GGA-PBEsol predicts that Co2CrGaO6 [R3] (+0.8% biaxial strain in the (0001) plane) has a volume of 9.0 Å³/atom.
r²SCAN gives Ni3 Sb1 Sr4 [Pmm2] a volume of 28.0 Å³/atom.
r2SCAN+D4 predicts that H1 Na1 O1 [P4/nmm] has a volume of 10.1 Å³/atom. Measurements on H1 Na1 O1 (P21/m) find a volume of 10.98 Å³/atom (diffraction).
optB86b-vdW gives Nb2 O8 Ti1 W1 [Cmmm] a volume of 11.4 Å³/atom.
r²SCAN predicts that Ag1 Al3 Co1 Ni1 [P4mm] has a volume of 13.1 Å³/atom.
PET-OMat-S (machine-learned potential) gives P1 S2 Sc4 Si1 [Fmmm] a volume of 18.7 Å³/atom.
HSE06+D3 predicts that Kr [P6_3/mmc] has a volume of 56.6 Å³/atom.
DFT-LDA predicts that TeAs2 [P-3m1] (at 0.5 GPa) has a volume of 24.1 Å³/atom.